{"formula": "ordered Sb2Se1.5Te1.5", "sg": "P1", "case": "O(i)[0], 30-atom cell, from the pure elements", "xc": "PBE+D3(BJ)", "remark": "doubtful: it includes the strain energy of another functional's geometry", "ΔE_f [eV]": -0.74}
{"formula": "As2 Ga3 N1", "sg": "Imm2", "case": "(100) slab, 5.7 Å film", "xc": "DFT (LDA)", "E_vac − E_VBM [eV]": 5.30}
{"formula": "Ta3NbS8", "case": "Cl substituting for S (next to 1 Nb and 2 Ta) in a sheet, 1 in 24", "xc": "DFT (r2SCAN)", "remark": "doubtful", "work function [eV]": 5.96}
{"formula": "As2 Pt1", "sg": "P-3m1", "case": "Vac(Pt)[0], 27-atom cell", "xc": "DFT (PBE)", "N(E) within ~0.4 eV of E_F [states/eV per atom]": 0.381}
{"formula": "As1 Ga1 In1 Sb1", "sg": "R3m", "case": "Se(As), 1 in 7", "xc": "DFT (PBE)", "remark": "doubtful", "energy of substitution [eV]": -0.13}
{"formula": "Al1 Nb1 O4", "sg": "Cmmm", "xc": "DFT (r2SCAN)", "hole effective mass (harmonic mean over directions) [m0]": 1.633}
{"formula": "WMoO6", "sg": "P4mm", "case": "neutral O vacancy (next to 1 W), 32-atom cell", "xc": "DFT (PBE)", "remark": "doubtful", "net μ_spin per cell [μ_B]": 0.439, "maximum atom-resolved spin moment [μ_B]": 0.060}
{"formula": "ScBi2FeO6", "sg": "R3", "xc": "PBE0", "remark": "not the ground state", "theoretical largest gap near E_F [eV]": 4.091, "theoretical HOMO-LUMO gap [eV]": 4.091, "maximum atom-resolved spin moment [μ_B]": 4.196}
{"formula": "zinc-blende CdO", "case": "H(i)[0], 32-atom cell, O-rich", "xc": "DFT (PBE)", "remark": "doubtful", "ΔE_f [eV]": -0.45}
{"formula": "Ga3AlO6", "sg": "Cm", "case": "neutral O vacancy (site 4 of 6), 30-atom cell", "xc": "HSE06@PBE", "theoretical largest gap near E_F [eV]": 2.548, "theoretical HOMO-LUMO gap [eV]": 2.548, "experimental value": "Al0.5Ga1.5O3 (alloy, monoclinic beta, C2/m): band gap 5.15 eV (film, XPS energy loss onset)"}
{"formula": "rhombohedral BN", "case": "2D form, 2 layers", "xc": "HSE06@PBE", "theoretical E_g^dir [eV]": 5.931, "experimental value": "BN (hexagonal (layered), P63/mmc): smallest direct gap 6.42 eV (film, 300 K, photocurrent excitation spectroscopy)"}
{"formula": "InGa3Se3S", "sg": "P3m1", "case": "Pb substituting for In, under +2% of biaxial strain in the (0001) plane (on the ordered crystal's own axes), 1 in 4", "xc": "revPBE+D3(BJ)", "remark": "doubtful: the moment doesn't fit the electron count, so bands are partly filled on this k-mesh", "net μ_spin per cell [μ_B]": 0.666, "maximum atom-resolved spin moment [μ_B]": 0.133}
{"formula": "O7 Sc2 Si1 Ti1", "sg": "Cm", "case": "(010) slab, 4.4 Å film", "xc": "DFT (PBE)", "E_vac − E_VBM [eV]": 5.29}
{"formula": "Au1 Ni2 Sn1", "sg": "Fm-3m", "case": "(110) slab, 4.4 Å film", "xc": "DFT (PBE)", "theoretical VBM–CBM gap [eV]": 0.00}
{"formula": "Al3 Pt2", "sg": "P-3m1", "case": "(0001) slab, 15.7 Å film", "xc": "optB86b-vdW", "work function [eV]": 4.33}
{"formula": "Al1 As1 In1 P1", "sg": "Pmm2", "case": "Mg(Al), 1 in 8", "xc": "DFT (r2SCAN)", "lattice constant a [angstrom]": 4.086, "cell length b [angstrom]": 4.113, "unit-cell parameter c [angstrom]": 5.808, "⟨d⟩ from the doped site to its 4 NNs [angstrom]": 2.552, "ΔV_atom/V_atom [%]": 1.014}
{"formula": "Ca1 O4 Pt3", "sg": "Pm-3n", "case": "Vac(Ca)[0], 32-atom cell, from the pure elements", "xc": "DFT (PBE)", "ΔE_f [eV]": 4.42}
{"formula": "Au7 Cs4 Sn2", "sg": "R-3m", "case": "Bi(Sn), 1 in 4", "xc": "DFT (PBEsol)", "N(E) within ~0.4 eV of E_F [states/eV per atom]": 0.296}
{"formula": "Ni3 Si1", "sg": "R-3m", "case": "under +1.2% of biaxial strain in the (111) plane", "xc": "DFT (r2SCAN)", "remark": "doubtful", "N(E) within ~0.4 eV of E_F [states/eV per atom]": 0.479}
{"formula": "Al", "sg": "Fm-3m", "xc": "DFT (LDA)", "remark": "doubtful", "N(E) within ~0.4 eV of E_F [states/eV per atom]": 0.423}
{"formula": "AgP2SbSe6", "sg": "C2", "xc": "HSE06@PBE", "theoretical E_g^dir [eV]": 1.726}
{"formula": "alpha-SnSe", "case": "2D form, 3 layers", "xc": "HSE06@PBE", "theoretical E_g^dir [eV]": 1.606, "experimental value": "bulk SnSe (Pnma): smallest direct gap 1.3 eV"}
{"formula": "P1 S3 Sn1", "sg": "R-3", "case": "Tl(Sn), 1 in 6", "xc": "r2SCAN+rVV10", "theoretical largest gap near E_F [eV]": 1.317, "theoretical HOMO-LUMO gap [eV]": 0.000}
{"formula": "Se2 Ti1", "case": "2D form", "xc": "DFT (r2SCAN)", "work function [eV]": 5.42}